Calculated properties

CuZnH3 (Pm-3m) was studied in DFT (LDA), where its density of states at the Fermi level equals 0.239 states/eV per atom.
Within PET-MAD-S 1.6 (machine-learned potential), NbW2Mo3 (C2/m) (-0.8% biaxial strain in the (001) plane) is found to have a V/N of 16.0 Å3/atom.
Sn2SiGeSe8 (Pmmm) was studied in MACE-MPA-0 (machine-learned potential), where its frequency of the lowest Γ-point optical mode (negative values denote imaginary frequencies) equals -123.2 cm-1.
Within DFT-r2SCAN, MnFePd6 (Fm-3m) is found to have a V/N of 14.6 Å3/atom.
Al2B2N3As (Pmm2) (at 2 GPa) was studied in rVV10, where its theoretical minimum direct band gap equals 0.934 eV.
Within CHGNet 0.3.0 (machine-learned potential), Al3PAs2 (Imm2) (at 6 GPa) is found to have a frequency of the lowest Γ-point optical mode (negative values denote imaginary frequencies) of -65.72 cm-1.
Within PET-OMat-S (machine-learned potential), EuGeN2 (P3m1) is found to have a VRH shear modulus G of 12.61 GPa, a VRH-averaged elastic modulus E of 35.99 GPa, a C11 of 98.40 GPa, a C12 of 57.31 GPa, a C13 of 82.66 GPa and a C33 of 150.4 GPa.
Within LDA+SOC, LaInSb (I41md) (at 1.5 GPa) is found to have a N(E) within ~0.2 eV of E_F of 0.436 states/eV per atom.
Within DFT (LDA), TaWMoP3 (P3m1) (remark: doubtful: the k-mesh, or the interpolation on it, may be too coarse) is found to have a N(E) within ~0.2 eV of E_F of 0.443 states/eV per atom.
Within MS2, a 2D slab of Bi3SbTe6 (+1.6% biaxial strain in its plane) is found to have a theoretical minimum direct band gap of 1.133 eV.
Mo3Mn3Pt2 (P-6m2) was studied in DFT-PBEsol, where its heat of formation equals -0.10 eV atom⁻¹.
Within DFT-PBEsol, CoFe (Imma) (+0.8% biaxial strain in the (001) plane) is found to have a distance from Co to its farthest first-shell neighbor of 2.813 Å and a strain perpendicular to the (001) plane of -0.518 %.
Within PET-MAD-S 1.6 (machine-learned potential), InAl3N3As (P3m1) (+3% biaxial strain in the (0001) plane, other dimensions held) is found to have a strain energy of 22.47 meV per atom and a mean in-plane stress (negative in compression) of 7.933 GPa.
LiCuIn2Te4 (I-4) was studied in DFT-PBEsol, where its V/N equals 30.8 Å3/atom.
Within DFT-PBE, La2Sb (I4/mmm) (+1% biaxial strain in the (001) plane) is found to have a strain perpendicular to the (001) plane of -0.641 %.
Within bond-order (force field), cubic CdSe (F-43m) (+1% uniaxial strain along [110], other dimensions held) is found to have a strain energy of 0.765 meV per atom and an axial stress under uniaxial loading (tensile positive) of 0.783 GPa.
Sn2Bi2Se5 (Cm) was studied in DFT-HSE06 (remark: doubtful: the gap is so narrow that the bands may be crossed or inverted), where its theoretical E_gap equals 0.14 eV.
Within PW91, Hf5ZrC2N4 (P-3m1) (remark: doubtful: it includes the strain energy of another functional's geometry) is found to have a heat of formation of -1.52 eV atom⁻¹.
Within LDA (VWN), Sr2CeWS6 (P4/mmm) (at 8 GPa) (remark: doubtful) is found to have a N(E) within ~0.2 eV of E_F of 0.379 states/eV per atom and a largest local magnetic moment (spin contribution) of 0.000 μ_B.
Within SevenNet-l3i5 (machine-learned potential), MnB2 (P6/mmm) (-1.5% biaxial strain in the (0001) plane) is found to have a strain energy of 4.996 meV per atom and a mean in-plane stress (negative in compression) of -7.375 GPa.
Within PET-OMat-S (machine-learned potential), CuSrH3 (Pm-3m) (remark: without LO-TO splitting) is found to have a highest-frequency Γ mode without LO–TO splitting of 976 cm-1.
CoAuCu2Sn4 (P2/m) (-1% biaxial strain in the (001) plane) was studied in DFT-PBEsol, where its V/N equals 18.6 Å3/atom.
wurtzite InP (P63mc) was studied in GFN1-xTB (tight binding), where its V/N equals 26.7 Å3/atom. When InP (F-43m) is measured, the volume is 25.27 Å³/atom (diffraction).
TiSiO4 (Pnc2) was studied in DFT-PBE, where its heat of formation equals -2.77 eV atom⁻¹.
GeSi3 (Fmm2) (-0.5% uniaxial strain along [001]) was studied in Tersoff (force field), where its frequency of the lowest Γ-point optical mode (negative values denote imaginary frequencies) equals 207.4 cm-1.
Within PBE+U, Co2FeNbO6 (P21/c) is found to have a length of lattice vector a of 5.289 Å, a b lattice parameter of 5.298 Å, a c of 9.276 Å and an interaxial angle β in the conventional cell of 124.4 °.
Within DFT-PBEsol, BaSrHf2O6 (P4/mmm) (+0.8% biaxial strain in the (110) plane) is found to have a strain energy of 1.736 meV per atom and a mean in-plane stress (negative in compression) of 2.669 GPa.
Within DFT-r2SCAN, LiNbO3-type MgSiO3 is found to have a frequency of the lowest Γ-point optical mode (negative values denote imaginary frequencies) of 283.0 cm-1.
Ga3AlPAs3 (Cm) (+0.8% biaxial strain in the (010) plane) was studied in GFN1-xTB (tight binding), where its V/N equals 23.2 Å3/atom.
Within DFT-r2SCAN, InTaSe4 (P-6m2) is found to have a N(E) within ~0.2 eV of E_F of 0.750 states/eV per atom.
Within SevenNet-0+D3(BJ) (machine-learned potential), In4Te2SeS (P3m1) is found to have a V/N of 31.6 Å3/atom.
r-BN was studied in HSE06@PBE, where its theoretical minimum direct band gap equals 6.124 eV. Experiment gives BN (hexagonal (h-BN), P63/mmc) a smallest direct gap of 6.4 eV (film, 300 K, photocurrent spectroscopy).